Compound  Symmetry  Functional  Remark  Result  experiment
FeTi₂  I4/mcm, tetragonal  r2SCAN  -  maximum local magnetic moment 1.90 μB; magnetization 0.17 T; magnitude of the spin polarization at the Fermi level 11 %  -
Y₃Si₂Te₂  P6̄m2, hexagonal  r²SCAN+rVV10  the magnetic order is undecided  maximum local magnetic moment 0.27 μB; magnetization 0.00 T; magnitude of the spin polarization at the Fermi level 0.00 %; ferromagnetic stabilization energy relative to the lowest competing magnetic order -2 meV per magnetic atom  -
Co₂MoTa₃B₄  Pmm2, orthorhombic  r2SCAN  -  maximum local magnetic moment 0.59 μB; magnetization 0.00 T; magnitude of the spin polarization at the Fermi level 0.00 %; ferromagnetic stabilization energy relative to the lowest competing magnetic order -7 meV per magnetic atom  -
perovskite-type YRh3B  Pm-3m  r2SCAN  the magnetic order is undecided  maximum local magnetic moment 0.19 μB; magnetization 0.09 T; magnitude of the spin polarization at the Fermi level 3 %; ferromagnetic stabilization energy relative to the lowest competing magnetic order 2 meV per magnetic atom  -
Sn₂Ti₆O  P3̄m1, trigonal  r2SCAN  the magnetic order is undecided  maximum local magnetic moment 0.22 μB; magnetization 0.00 T; magnitude of the spin polarization at the Fermi level 0.00 %; ferromagnetic stabilization energy relative to the lowest competing magnetic order -2 meV per magnetic atom  -
Mn5Co4B2  I41/amd  r2SCAN  -  maximum local magnetic moment 3.20 μB; magnetization 1.96 T; magnitude of the spin polarization at the Fermi level 62 %; ferromagnetic stabilization energy relative to the lowest competing magnetic order 23 meV per magnetic atom  -
TaMnN  P4/nmm, tetragonal  r2SCAN  -  maximum local magnetic moment 2.94 μB; magnetization 0.00 T; magnitude of the spin polarization at the Fermi level 0.00 %; ferromagnetic stabilization energy relative to the lowest competing magnetic order -73 meV per magnetic atom  -
Sc6In2O  Fm-3m  r2SCAN  -  maximum local magnetic moment 0.30 μB; magnetization 0.24 T; magnitude of the spin polarization at the Fermi level 74 %; ferromagnetic stabilization energy relative to the lowest competing magnetic order 18 meV per magnetic atom  -
ThAl  Cmcm  r2SCAN  the magnetic order is undecided  maximum local magnetic moment 0.16 μB; magnetization 0.10 T; magnitude of the spin polarization at the Fermi level 22 %  -
InSc₃O  P6₃/mmc, hexagonal  r2SCAN  the magnetic order is undecided  maximum local magnetic moment 0.14 μB; magnetization 0.06 T; magnitude of the spin polarization at the Fermi level 4 %  -
Ti3Si  I-4  r2SCAN  -  maximum local magnetic moment 0.40 μB; magnetization 0.00 T; magnitude of the spin polarization at the Fermi level 0.00 %; ferromagnetic stabilization energy relative to the lowest competing magnetic order -6 meV per magnetic atom  -
Ti₂FeO₅F  I4₁md, tetragonal  r²SCAN+U  -  maximum local magnetic moment 3.94 μB; magnetization 0.00 T; ferromagnetic stabilization energy relative to the lowest competing magnetic order -170 meV per magnetic atom  -
Cr₄Mn₃Zn₂SbS₈  P31m, trigonal  r2SCAN  -  maximum local magnetic moment 4.20 μB; magnetization 0.00 T; magnitude of the spin polarization at the Fermi level 0.00 %; ferromagnetic stabilization energy relative to the lowest competing magnetic order -16 meV per magnetic atom  -
In₂Bi₂O₇  Fd3̄m, cubic  r2SCAN  the magnetic order is undecided  maximum local magnetic moment 0.07 μB; magnetization 0.04 T; magnitude of the spin polarization at the Fermi level 46 %; ferromagnetic stabilization energy relative to the lowest competing magnetic order 0.0 meV per magnetic atom  -
Sn₂Ti₆N  I4/mmm, tetragonal  r2SCAN  the magnetic order is undecided  maximum local magnetic moment 0.30 μB; magnetization 0.00 T; magnitude of the spin polarization at the Fermi level 0.00 %; ferromagnetic stabilization energy relative to the lowest competing magnetic order -2.4 meV per magnetic atom  -
NiCo  Pmma, orthorhombic  r2SCAN  -  maximum local magnetic moment 2.04 μB; magnetization 1.44 T; magnitude of the spin polarization at the Fermi level 51 %; ferromagnetic stabilization energy relative to the lowest competing magnetic order 106 meV per magnetic atom  Co0.5Ni0.5 (alloy, fcc, Fm-3m): saturation moment per atom = 1.173 μB (298 K); NiCo (alloy, Fm-3m): ordered moment = 1.8 μB (for Co, neutron diffuse scattering)
CrV₃  R3̄m, rhombohedral  r2SCAN  -  maximum local magnetic moment 1.71 μB; magnetization 0.00 T; magnitude of the spin polarization at the Fermi level 0.00 %  -
LaCoSi  P4/nmm  r2SCAN  -  maximum local magnetic moment 0.84 μB; magnetization 0.00 T; magnitude of the spin polarization at the Fermi level 0.00 %; ferromagnetic stabilization energy relative to the lowest competing magnetic order -4 meV per magnetic atom  -
InAgTi₆  Amm2, orthorhombic  r2SCAN  -  maximum local magnetic moment 1.05 μB; magnetization 0.00 T; magnitude of the spin polarization at the Fermi level 0.00 %; ferromagnetic stabilization energy relative to the lowest competing magnetic order -6 meV per magnetic atom  -
Be₂Cr  P6₃/mmc, hexagonal  PBEsol  -  maximum local magnetic moment 0.97 μB; magnetization 0.00 T; magnitude of the spin polarization at the Fermi level 0.00 %; ferromagnetic stabilization energy relative to the lowest competing magnetic order -4 meV per magnetic atom  -
Y₃N₂  R3̄m, rhombohedral  r²SCAN+rVV10  the magnetic order is undecided  maximum local magnetic moment 0.10 μB; magnetization 0.02 T; magnitude of the spin polarization at the Fermi level 8 %; ferromagnetic stabilization energy relative to the lowest competing magnetic order 2 meV per magnetic atom  -
V₃MgO₄  C2/m, monoclinic  r2SCAN  -  maximum local magnetic moment 2.09 μB; magnetization 0.00 T; ferromagnetic stabilization energy relative to the lowest competing magnetic order -389 meV per magnetic atom  -
Mn4Fe10AlB4  P-42m  r2SCAN  -  maximum local magnetic moment 2.83 μB; magnetization 2.00 T; magnitude of the spin polarization at the Fermi level 24 %; ferromagnetic stabilization energy relative to the lowest competing magnetic order 7 meV per magnetic atom  -
Al₉Pt₃Ho₂  Cmcm, orthorhombic  r2SCAN  4f moments left out  maximum local magnetic moment 0.13 μB; magnetization 0.05 T; magnitude of the spin polarization at the Fermi level 60 %  -
Zn2Cr7Se3S6  P-31m  r2SCAN  the magnetic order is undecided  maximum local magnetic moment 3.49 μB; magnetization 0.00 T; magnitude of the spin polarization at the Fermi level 0.00 %  -
Al₆Ni₆Ta₅Hf  Cm, monoclinic  r2SCAN  the magnetic order is undecided  maximum local magnetic moment 0.41 μB; magnetization 0.00 T; magnitude of the spin polarization at the Fermi level 0.00 %; ferromagnetic stabilization energy relative to the lowest competing magnetic order -1 meV per magnetic atom  -
InTi₃  Pm3̄n, cubic  r2SCAN  the magnetic order is undecided  maximum local magnetic moment 0.63 μB; magnetization 0.00 T; magnitude of the spin polarization at the Fermi level 0.00 %; ferromagnetic stabilization energy relative to the lowest competing magnetic order -4 meV per magnetic atom  -
Y2HTe  P63mc  r²SCAN+rVV10  the magnetic order is undecided  maximum local magnetic moment 0.08 μB; magnetization 0.08 T; magnitude of the spin polarization at the Fermi level 65 %  -
Re₂Bi₃O₉  C2/m, monoclinic  r2SCAN  -  maximum local magnetic moment 0.94 μB; magnetization 0.00 T; magnitude of the spin polarization at the Fermi level 0.00 %  -
Rh₁₈Re₂Zr₂Mg₄Y₁₃Na  P4/mmm, tetragonal  r2SCAN  the magnetic order is undecided  maximum local magnetic moment 0.83 μB; magnetization 0.00 T; magnitude of the spin polarization at the Fermi level 0.00 %; ferromagnetic stabilization energy relative to the lowest competing magnetic order -1 meV per magnetic atom  -
AlZr₃O  Pm3̄m, cubic  r2SCAN  the magnetic order is undecided  maximum local magnetic moment 0.09 μB; magnetization 0.10 T; magnitude of the spin polarization at the Fermi level 5 %; ferromagnetic stabilization energy relative to the lowest competing magnetic order 1 meV per magnetic atom  -
Cr₃ZnO₄  Cm, monoclinic  r2SCAN  -  maximum local magnetic moment 2.71 μB; magnetization 0.00 T; magnitude of the spin polarization at the Fermi level 0.00 %; ferromagnetic stabilization energy relative to the lowest competing magnetic order -150 meV per magnetic atom  -